With HSE06, we obtain for ZnHgSnGeP4 (I-4) a calculated bandgap of 1.32 eV. Calculations on B3 BeTe with HSE06 yield a calculated bandgap of 2.69 eV. When BeTe (F-43m) is measured, the band gap is 2.8 eV (zinc blende, 300 K, indirect, optical reflection). With HSE06, we obtain for InB₃N₃P (R3m) a calculated bandgap of 1.14 eV. Calculations on Sb3GaS3Se3 (R3) (on the lattice of In3GaS3Se3) with HSE06 yield a calculated bandgap of 1.25 eV. With WC, we obtain for RuSi (Immm) a calculated bandgap of 0.00 eV. Experiment gives RuSi (P213) a band gap of 0.26 eV (electrical transport). Calculations on Li2PbGeS3Se (Cm) (-2% biaxial strain in the (010) plane) with PBEsol yield a calculated bandgap of 1.84 eV. Calculations on Pb₃SnSe₄ (Cmmm) with M05-2X yield a calculated bandgap of 2.40 eV. Calculations on MoPt (Pmma) (-0.5% uniaxial strain along [001]) with OFR2 yield a calculated bandgap of 0.00 eV.